Computed values

| formula | space group | functional | remark | result | expt. |
|---|---|---|---|---|---|
| Mg2AlCr3S8 | R-3m | r²SCAN | - | maximum local magnetic moment 2.79 μ_B; J_s 0.00 T; energy of the lowest non-ferromagnetic order relative to the ferromagnetic state -5 meV per magnetic atom | - |
| L12-ordered CoPt3 | - | r²SCAN | - | maximum local magnetic moment 2.30 μ_B; J_s 0.62 T; abs(P(E_F)) 8 %; energy of the lowest non-ferromagnetic order relative to the ferromagnetic state 50 meV per magnetic atom | ordered moment 1.64 μB (Cu3Au type, for Co, atomically ordered), saturation magnetisation 0.377 T |
| Gd3Pd4 | R-3 | r²SCAN | the magnetic order is undecided | maximum local magnetic moment 7.06 μ_B; J_s 0.57 T; abs(P(E_F)) 11 %; energy of the lowest non-ferromagnetic order relative to the ferromagnetic state -4 meV per magnetic atom | - |
| Fe7InN2 | Fm-3m | r²SCAN | - | maximum local magnetic moment 3.21 μ_B; J_s 1.80 T; abs(P(E_F)) 79 %; energy of the lowest non-ferromagnetic order relative to the ferromagnetic state 50 meV per magnetic atom | - |
| BaLaO | P4/nmm | r²SCAN+rVV10 | the magnetic order is undecided | maximum local magnetic moment 0.14 μ_B; J_s 0.07 T; abs(P(E_F)) 16 % | - |
| NiTeO4 | P21/c | r²SCAN | - | maximum local magnetic moment 1.64 μ_B; J_s 0.00 T; energy of the lowest non-ferromagnetic order relative to the ferromagnetic state -31 meV per magnetic atom | - |
| NiMnO2F2 | Cmmm | r²SCAN+U | the magnetic order is undecided | maximum local magnetic moment 2.64 μ_B; J_s 0.96 T; energy of the lowest non-ferromagnetic order relative to the ferromagnetic state 0.0 meV per magnetic atom | - |
| RhCu4 | R-3m | r²SCAN | the magnetic order is undecided | maximum local magnetic moment 0.26 μ_B; J_s 0.05 T; abs(P(E_F)) 25 %; energy of the lowest non-ferromagnetic order relative to the ferromagnetic state 3 meV per magnetic atom | - |
| Ni6ZnSn | P-6m2 | r²SCAN | the magnetic order is undecided | maximum local magnetic moment 0.42 μ_B; J_s 0.00 T; abs(P(E_F)) 0.00 %; energy of the lowest non-ferromagnetic order relative to the ferromagnetic state -3 meV per magnetic atom | - |
| 1:2 ordered perovskite Ba3CoTa2O9 | - | r²SCAN+U | the magnetic order is undecided | maximum local magnetic moment 2.65 μ_B; J_s 0.00 T; energy of the lowest non-ferromagnetic order relative to the ferromagnetic state 0.0 meV per magnetic atom | saturation moment per atom 0.1033 μB (hexagonal (trigonal) triple perovskite, powder, 2.1 K, magnetisation isotherm) |
| antiperovskite Co3ZnN | - | r²SCAN | - | maximum local magnetic moment 1.18 μ_B; J_s 0.81 T; abs(P(E_F)) 35 %; energy of the lowest non-ferromagnetic order relative to the ferromagnetic state 42 meV per magnetic atom | - |
| CrIrO4 | I41md | r²SCAN | the magnetic order is undecided | maximum local magnetic moment 2.01 μ_B; J_s 0.21 T; abs(P(E_F)) 1 %; energy of the lowest non-ferromagnetic order relative to the ferromagnetic state 2 meV per magnetic atom | - |
| PbMo6S8 Chevrel phase | - | r²SCAN | the magnetic order is undecided | maximum local magnetic moment 0.12 μ_B; J_s 0.06 T; abs(P(E_F)) 11 %; energy of the lowest non-ferromagnetic order relative to the ferromagnetic state 1 meV per magnetic atom | - |
| CuZnW2O8 | P1 | r²SCAN | - | maximum local magnetic moment 0.69 μ_B; J_s 0.00 T; energy of the lowest non-ferromagnetic order relative to the ferromagnetic state -3 meV per magnetic atom | - |
| Ge2VO6 | C2/c | r²SCAN+U | - | maximum local magnetic moment 0.80 μ_B; J_s 0.10 T; energy of the lowest non-ferromagnetic order relative to the ferromagnetic state 1 meV per magnetic atom | - |
| A15 V3Pt | - | r²SCAN | - | maximum local magnetic moment 0.71 μ_B; J_s 0.00 T; abs(P(E_F)) 0.00 %; energy of the lowest non-ferromagnetic order relative to the ferromagnetic state -19 meV per magnetic atom | - |